Simulation summary

With Stillinger-Weber (force field), we obtain for Hg7Se5Te2 [R3m] an atomic volume of 30 Å3/atom.
Calculations on ZrRhAs [P4/nmm] with PET-OMat-S (machine-learned potential) yield an atomic volume of 20 Å3/atom.
Calculations on Ti₄Mo₃ [C2/m, no. 12] (ε_biax = +1.5% in the (100) plane) with DFT-PBEsol yield an atomic volume of 16 Å3/atom.
With PET-OMat-S (machine-learned potential), we obtain for U₃Si [I4/mmm, no. 139] (starting from orthorhombic Fmmm) an atomic volume of 19 Å3/atom. In experiments on U3Si (Pm-3m), the volume is 20.52 Å³/atom (diffraction).
Calculations on RbCd₄P₂Sb [R3̄m, no. 166] with DFT (r2SCAN) yield an atomic volume of 28 Å3/atom.
Calculations on Sn₇SSe₅Te [R3m, no. 160] with DFT (r2SCAN) yield an atomic volume of 27 Å3/atom.
With hybrid DFT (HSE06), we obtain for Cs₂AuH₅ [I4mm, no. 107] an atomic volume of 24 Å3/atom.
With hybrid DFT (HSE06), we obtain for A15 Zr₃Sn [Pm3̄n, no. 223] an atomic volume of 22 Å3/atom. When it is measured, the volume is 22.31 Å³/atom (diffraction).